| Crystal | Space group | System | Method | Remark | Volume [Å³ per atom] | measured |
|---|---|---|---|---|---|---|
| AuAg2Sn | Amm2 | - | MACE-MPA-0 (machine-learned potential) | - | 20 | - |
| Au2CuInSn4 | Pmn21 | at 0.5 GPa | DFT-PBE | - | 24 | - |
| BC8 tin | - | - | PET-OMat-S (machine-learned potential) | - | 33 | Sn (I41/amd): volume 27.05 Å³/atom (diffraction) |
| TiCuAl₂ | P4/mmm, #123 | - | SevenNet-0 (machine-learned potential) | - | 15 | - |
| B2 ruthenium aluminide | - | - | revPBE | - | 14 | volume 13.39 Å³/atom (diffraction) |
| β-magnesium arsenide | - | - | DFT-PBEsol | - | 21 | Mg3As2 (Pn-3m): volume 22.70 Å³/atom (diffraction) |
| ordered Sn₀.₄₃₇₅Ge₀.₁₈₇₅Si₀.₃₇₅ | Pm, #6 | ε_biax = +3% in the (010) plane | PET-MAD-S 1.6 (machine-learned potential) | - | 28 | - |
| Ti₄O₅ | I4/m, #87 | at 3 gigapascals | GFN1-xTB (tight binding) | - | 10 | - |
| β-indium(III) selenide | - | - | DFT (LDA) | - | 24 | volume 27.85 Å³/atom (diffraction) |
| barium aluminum tantalate | P4/mmm, #123 | ε_biax = +1% in the (100) plane | PET-OMat-S (machine-learned potential) | - | 13 | - |
| Gd₅GaAl₂ | I4/mcm, #140 | - | PBE+U | - | 27 | - |
| O3-type sodium cobalt oxide | - | ε_[11̄00] = +0.8%, uniaxial | DFT-r2SCAN | - | 9 | - |
| rock-salt calcium telluride | Fm3̄m, #225 | - | DFT-PBEsol | - | 31 | volume 31.93 Å³/atom (diffraction) |
| CrTiCN | R3m | - | AM05 | doubtful | 9 | - |
| Ge₂Si | P3m1, #156 | ε_[112̄0] = +2%, uniaxial | Tersoff (force field) | - | 22 | - |
| Al₃As₂Sb | P3m1, #156 | ε_biax = -1.5% in the (112̄0) plane | DFT-PBE | - | 25 | - |
| ordered Sn₀.₃Ge₀.₃Si₀.₄ | Imm2, #44 | ε_biax = -1.5% in the (001) plane | DFT-PBE | - | 25 | - |
| Ti2SnO6 | C222 | - | DFT-PBE | - | 21 | - |
| hexagonal cadmium selenide | - | - | optB88-vdW | - | 30 | volume 28.05 Å³/atom (diffraction) |
| Rb2TaNbO6 | Pm | - | DFT-PBEsol | - | 13 | - |
| Ga₂AlN₂As | P3m1, #156 | ε_[112̄0] = +3.6%, uniaxial | DFT-PBEsol | - | 14 | - |
| Ti₂HfCN₂ | I4/mmm, #139 | ε_[001] = -4.5%, uniaxial | r2SCAN+D3(BJ) | - | 10 | - |
| L12 NbRu3 | Pm-3m | - | DFT-PBE | - | 15 | - |
| ZB indium arsenide | - | ε_[111] = +1.5%, uniaxial | DFT-PBE | - | 30 | unstrained InAs (F-43m): volume 27.79 Å³/atom (diffraction) |